MACE-MPA-0+D3(BJ) (machine-learned potential) predicts that trirutile MgTa$_2$O$_6$ (-1.6% uniaxial deformation along [110]) has a volume of 11.4 Å³/atom. In experiments on unstrained MgTa2O6 (P42/mnm), the volume is 11.38 Å³/atom (diffraction). LDA predicts that NaBeAs (space group P$\bar{6}$m2, #187) has a lowest optical phonon at the zone centre (negative if imaginary) of 135.6 cm⁻¹. r2SCAN+D3(BJ) gives IrTeI (space group P3m1, #156) (remark: without LO-TO splitting) a highest zone-center phonon of 203 cm-1. HSE06+D3(BJ) gives ZrTe$_2$ (space group R$\bar{3}$m, #166) (+1.2% uniaxial deformation along [11$\bar{2}$0]) a density of states within about 0.2 eV of the Fermi level of 0.192 states/eV per atom, a mean Fermi velocity of 5.789 10⁵ m/s, an energy relative to the unstrained cell of 0.907 meV/atom and a uniaxial stress, positive in tension of 0.922 GPa. OFR2 predicts that Co2Si (space group Fm-3m) (-2% biaxial strain in the (001) plane) has a magnetic moment of 0.13 μB/atom. r²SCAN gives Zr$_3$Ti$_3$Sn$_2$P (space group P$\bar{6}$2m, #189) (remark: doubtful) a resistivity at 300 K of 54.2 μΩ cm. HSE06+D3 gives CuC2N3 (space group Cmcm) (+2% biaxial strain in the (001) plane) (remark: without LO-TO splitting) a highest zone-center phonon of 2491 cm-1. In the lab, unstrained CuC2N3 (Cmcm) shows a highest zone-centre phonon of 2294 cm⁻¹ (powder, Raman and infrared spectroscopy). PBEsol+D3(BJ) gives Ba$_2$Lu$_2$O$_5$ (space group P4/mmm, #123) (under an applied pressure of 4 GPa) a calculated band gap of 1.83 eV. PBEsol gives Cd$_3$PFI$_2$ (space group Pm, #6) an electron effective mass of 0.19 m_e. M06-HF gives Cd$_4$SeTe$_3$ (space group Amm2, #38) a calculated smallest direct gap of 6.169 eV. PBEsol gives antifluorite Mg$_2$C (biaxially strained by -1.5% in the (001) plane) (remark: without LO-TO splitting) a highest zone-center phonon of 429 cm-1. HSE06 predicts that Mg2SiSe4 (space group I-42m) has a calculated band gap of 3.71 eV. r2SCAN+D3(BJ) predicts that InSbS3 (space group Cmc21) has a volume of 23.7 Å³/atom. rev-vdW-DF2 gives Ba$_2$GaSi$_3$ (space group Pmm2, #25) a density of states within about 0.2 eV of the Fermi level of 0.465 states/eV per atom. PBEsol gives MgZnSb2O7 (space group C2) a shear modulus (Hill average) of 25.82 GPa, a Young's modulus (Hill average) of 69.53 GPa, a highest zone-centre vibration of the computed cell of 879.6 cm⁻¹, an energy of mixing from Mg2Sb2O7 and Zn2Sb2O7 in the C2/m structure of 1.925 meV/atom, a Poisson's ratio (Hill average) of 0.347 and a longitudinal speed of sound in a polycrystal of 4.774 km/s. HSEsol gives GaAlN$_2$ (space group Pmmn, #59) (under an applied pressure of 2 GPa) a calculated band gap of 3.49 eV. r²SCAN predicts that VWNbC3 (space group Imm2) has a density of states within about 0.2 eV of the Fermi level of 0.499 states/eV per atom, a Drude plasma energy (mean over directions) of 6.718 eV and a resistivity times mean free path, ρλ (mean over directions) of 6.664 10⁻¹⁶ Ω m². LDA predicts that KTlSe$_3$ (space group Cmc2$_1$, #36) (remark: doubtful: the gap is so narrow that the bands may be inverted) has a hole mass (harmonic mean over directions) of 0.912 m_e. r²SCAN gives BaPd$_2$Sb (space group R$\bar{3}$m, #166) a resistivity at 300 K of 31.9 μΩ cm. PET-OMAD-S (machine-learned potential) predicts that half-Heusler MgPtSb (space group F-43m) has a lowest optical phonon at the zone centre (negative if imaginary) of 137.2 cm⁻¹. revTPSS gives CaTiO$_3$ (space group R$\bar{3}$, #148) (remark: doubtful: it includes the strain energy of another functional's geometry) a formation energy of -3.13 eV/atom. When CaTiO3 (orthorhombic perovskite, Pnma) is measured, the formation enthalpy is -1660.6 kJ/mol (298 K). PBEsol predicts that ScZn$_2$ (space group P$\bar{3}$m1, #164) has a bulk modulus of 86 GPa. rMS-RPBEl gives LuNi4Ge (space group F-43m) (on the lattice of LuNi4Sn) a density of states within about 0.2 eV of the Fermi level of 0.818 states/eV per atom. PET-MAD-S 1.6 (machine-learned potential) predicts that OsRuSb$_4$ (space group P2/m, #10) has a lowest optical phonon at the zone centre (negative if imaginary) of 94.94 cm⁻¹.